Calculations on wurtzite BeO (P6₃mc, No. 186) (uniaxially strained by +1.6% along [0001]) with PBEsol+D3(BJ) yield a strain energy per atom of 2.563 meV/atom and a stress along the uniaxial loading direction (positive for tension) of 7.275 GPa.

Calculations on LuGaPAs (Pmm2) with PET-OMat-S (machine-learned potential) (remark: without LO-TO splitting) yield a highest phonon wavenumber at q = 0 (without LO–TO splitting) of 298 1/cm.

With r²SCAN, we obtain for rhombohedral HfZrSe₄ (R3̄m, No. 166) (at p = 6 GPa) an a of 4.927 Å, a lattice parameter c of 17.68 Å, a D_calc of 7.851 g/cc, a mean NN distance of 2.635 Å and a mean Se-site bond distance (CN = 4) of 2.805 Å.

With PBEsol, we obtain for hexagonal HfN (P6₃/mmc, No. 194) (under biaxial strain of +0.5% in the (0001) plane) an a of 3.146 Å, a lattice parameter c of 5.388 Å, a D_calc of 13.84 g/cc, a mean NN distance of 2.261 Å, a shortest bond length from Hf to its first coordination sphere of 2.261 Å and a maximum distance from Hf to its first-shell neighbors of 2.261 Å. When unstrained HfN (Fm-3m) is measured, the density is 13840 kg/m³.

Calculations on 1T-SnSe₂ (P3̄m1, No. 164) (+1.5% [11̄00]/[112̄0] shear strain) with PBE+D3(BJ) yield a strain energy per atom of 0.673 meV/atom and a tangential stress of 0.558 GPa.

Calculations on perovskite KFeF₃ with MACE-MPA-0 (machine-learned potential) (remark: not the ground state) yield a volume per atom of 15.0 Å³/atom. In the lab, KFeF3 (Pm-3m) shows a volume of 13.98 Å³/atom (diffraction).

With PBEsol, we obtain for hexagonal Y₅GaN₆ (P6̄m2, No. 187) a conduction-band effective mass of 0.34 m_0.

Calculations on rock-salt LuN (under biaxial strain of +1.6% in the (001) plane) with PET-OMat-S (machine-learned potential) yield a volume per atom of 13.8 Å³/atom. In the lab, unstrained LuN (Fm-3m) shows a volume of 13.53 Å³/atom (diffraction).